Calculated properties

formula; space group; case; experimental value; method; remark; result
La2VO5; P-1; -; -; r2SCAN+U; -; V/N 15 Å^3/atom
PdSi6; Cmcm; -; -; DFT-r2SCAN; -; "ρ 3.17 g/cm^3; energy relative to competing phases 205 meV/atom; cohesive energy of the solid 4.53 eV per atom; density of states at the Fermi level 0.05 per eV per atom"
LaCo2As3; Pbcm; -; -; r2SCAN+rVV10; the magnetic order is undecided; total magnetic moment per atom 0.1 μB/atom
MgSc2S4; Cmcm; -; MgSc2S4 (Fd-3m): band gap = 3.0 eV (powder, 300 K, optical); DFT-HSE06; -; computed band gap 1.7 eV
BaZnW2Te6; P2; -; -; DFT-r2SCAN; -; total magnetic moment per atom 0.0 μB/atom
Gd2Ni2O5; R32; -; -; r2SCAN+U; -; "volume magnetization μ0M 0.14 T; magnetic energy difference ΔE = E_other − EFM (lowest-energy other order) -42 meV per magnetic atom"
BaMn2Sb2; I4/mmm; -; -; DFT-r2SCAN; -; heat of formation -0.7 eV per atom
Ag3Ga2P3; Pm; -; -; r2SCAN+rVV10; -; computed band gap 0.0 eV
CaCu3O4; Pm-3n; -; -; DFT-r2SCAN; -; "ρ 5.74 g/cm^3; cohesive energy of the solid 4.54 eV per atom"
SrMn2SiAs; I4mm; -; -; DFT-r2SCAN; -; incompressibility 53 GPa
AuTaSe; P21/m; NM calculation; -; r2SCAN+rVV10; -; heat of formation -0.5 eV per atom
Y12Fe5Pb; Immm; (110) surface plane; -; DFT (LDA); -; WF 3.2 eV
BaSc2O4; C2/c; -; volume = 14.01 Å³/atom (diffraction); DFT-r2SCAN; -; V/N 14 Å^3/atom
CsTlGe2Te3; P213; -; -; r2SCAN+rVV10; -; "ρ 5.80 g/cm^3; energy relative to competing phases 79 meV/atom; cohesive energy of the solid 3.05 eV per atom"
InF3 (indium fluoride); R-3c; -; -; DFT-r2SCAN; -; total magnetic moment per atom 0.0 μB/atom
CrNi2Ga2; P4/nmm; -; -; DFT-r2SCAN; -; heat of formation -0.3 eV per atom
Cr4VWS12; Amm2; double counting: fixed, bands: pbesol, kelvin: 600; -; PBEsol+DMFT at 600 K with a fixed double counting; -; smaller of the magnetic-ion shares of the valence and conduction band edge states in DMFT, taken as 0 when no gap exists or a wide band sets it 0.00 %
SrZn2AsP; P2/m; -; -; DFT-r2SCAN; -; "ρ 5.03 g/cm^3; energy relative to competing phases 4 meV/atom; cohesive energy of the solid 3.02 eV per atom"
Pt2Au2IrO5; Pmn21; -; -; DFT-r2SCAN; -; heat of formation -0.5 eV per atom
GeTeS; P21/c; -; GeTeS (β): density = 4.7 g/cm³ (phase obtained by shock compression); r2SCAN+rVV10; -; "ρ 4.35 g/cm^3; energy relative to competing phases 38 meV/atom; cohesive energy of the solid 3.40 eV per atom"
C (carbon); Pmma; NM calculation; C (Fd-3m): volume = 5.67 Å³/atom (293 K, diffraction); DFT-r2SCAN; -; V/N 10 Å^3/atom
PbGe2O6; P21212; -; -; DFT-r2SCAN; -; V/N 11 Å^3/atom
rock-salt MgSe; Fm-3m; -; -; DD-RSH-CAM with spin-orbit coupling; -; computed DD-RSH-CAM minimum direct gap minus fundamental gap 0.94 eV
orthorhombic dimanganese boride; -; (011) surface plane; -; DFT-r2SCAN; -; surface energy 2.4 J m-2
Th2NiC2; I4/mmm; -; -; r2SCAN with the coupling to phonons; -; electronic specific heat coefficient γ calculated with r2SCAN 3.62 mJ/(mol K²)
CdZnSn2Sb4; P3m1; -; -; r2SCAN+rVV10; -; "ρ 6.91 g/cm^3; energy relative to competing phases 125 meV/atom; cohesive energy of the solid 2.58 eV per atom; density of states at the Fermi level 0.48 per eV per atom"
V2Sn; I4/mmm; (211) surface plane; -; DFT-r2SCAN; -; surface energy 1.8 J m-2
AuIrO2; R-3m; -; -; DFT-r2SCAN; -; heat of formation -0.4 eV per atom
LuAlB2O6; C2/c; -; -; DFT-r2SCAN; -; V/N 8 Å^3/atom
MgV3Si2O8; Cmcm; -; -; r2SCAN+U; -; "ρ 4.35 g/cm^3; energy relative to competing phases 19 meV/atom"
MgSc4ON4; I4/m; -; -; diffusion Monte Carlo on cohesion (with LDA's fixed nodes, against r2SCAN); -; change in cohesive energy on going from DFT to diffusion QMC -0.10 eV per atom
BaNi2Al; C2/m; -; -; DFT-r2SCAN; the magnetic order is undecided; total magnetic moment per atom 0.0 μB/atom